Simulation summary

Q: What does PET-OMAD-S (machine-learned potential) give for Hf<sub>3</sub>CN<sub>2</sub> (space group I4/mmm, #139)?
A: The ΔE<sub>f</sub> is -1.69 eV/atom.

Task: estimate the PBE result for L12 Fe3Pt (space group Pm-3m).
Answer: electronic density of states near the Fermi level (within about 0.2 eV) 1.075 states/eV per atom, avg. Fermi velocity v<sub>F</sub> 2.913 10⁵ m/s, spin polarisation near the Fermi level -65.02 % and largest single-site spin moment (m<sub>max</sub>) 2.697 μ_B
Experiment gives it an ordered moment of 2.7 μB (for Fe).

Q: What does PBE give for an ordered W<sub>0.5</sub>Mo<sub>0.5</sub>Si<sub>2</sub>(100) slab (space group C2/m, #12) (15.8 Å thin film)?
A: The surface energy σ is 2.40 J/m2.

Q: What does EAM (force field) give for Pt<sub>3</sub>Au<sub>2</sub>Cu (space group C2/m, #12)?
A: The G<sub>H</sub> is 48.16 GPa and the VRH-averaged elastic modulus E is 134.8 GPa.